Simulation summary

We ran WC on fcc nickel and found that its density of states within about 0.2 eV of the Fermi level is 1.610 states/eV per atom, its mean Fermi velocity is 2.935 10⁵ m/s, its spin polarisation near the Fermi level is -79.02 % and its largest spin moment on one atom is 0.683 μB. Experimentally, it has an ordered moment of 0.62 μB (for Ni, neutron scattering). We ran PET-MAD-S 1.6+D3(BJ) (machine-learned potential) on ordered KTa₀.₅Nb₀.₅O₃ (space group P4/mmm) (under 2 GPa) and found that its volume is 12.5 Å³ per atom. When SrCuSb (space group F4̄3m) is calculated with r2SCAN meta-GGA (remark: doubtful: the gap is so narrow that the bands may be inverted), the hole mass (harmonic mean over directions) is 0.111 m_e. We ran PBEsol0 on ScGa₂AlO₆ (space group R3) (biaxially strained by -3% in the (0001) plane) and found that its calculated band gap is 7.14 eV.